Calculated properties

[GW (G0W0 from PBE)] NaMgAs (No. 129), -1% axial strain in the [100] direction: computed energy band gap = 1.9 eV
[PBE] HfSnSe4 (No. 166): computed energy band gap = 0.0 eV
[HSE06@PBE] WMoSe4 (No. 187), +1.5% (0001) biaxial strain: computed energy band gap = 1.2 eV; vs lab value: Mo0.5W0.5Se2 (monolayer, P63/mmc): optical gap 1.57 eV (monolayer, 300 K, photoluminescence)
[GLLB-SC] W2S3Se (No. 156), +2% axial strain in the [11-20] direction: computed energy band gap = 1.2 eV
[HSE06@PBE] LaAgW2O8 (silver lanthanum tungstate) (No. 12), -3% (001) biaxial strain: computed energy band gap = 4.5 eV
[SCAN] Pb2TiHfO6 (P4/mmm): computed energy band gap = 2.0 eV
[LDA] MgFeGa4O8 (F-43m), at 9 GPa: computed energy band gap = 0.0 eV
[rSCAN] In3Se2S, nanosheet, isotropic in-plane strain of +1%: computed energy band gap = 1.8 eV